Computed values

We ran r2SCAN+rVV10 on PtSnPd2Te4 (Pm) ((1+1) SL) and found that its electronic DOS in a window of about ±0.4 eV centered on the Fermi energy is 0.488 states/eV per atom. We ran PBE+D3(BJ) on PtSnSSeTe2 (P3m1) ((1+1) SL) and found that its electronic DOS in a window of about ±0.4 eV centered on the Fermi energy is 0.394 states/eV per atom. When Ni3CuFeY (P-6m2) is calculated with r²SCAN, the electronic DOS in a window of about ±0.4 eV centered on the Fermi energy is 0.639 states/eV per atom, the spin polarization P close to the Fermi level is -44.75 % and the maximum local spin moment is 2.857 μB. We ran WC on MnP (manganese phosphide) (Pnma) and found that its electronic DOS in a window of about ±0.4 eV centered on the Fermi energy is 0.654 states/eV per atom, its spin polarization P close to the Fermi level is -22.38 % and its maximum local spin moment is 1.321 μB. Measurements on MnP (Pnma) find an ordered moment of 1.29 μB (for Mn).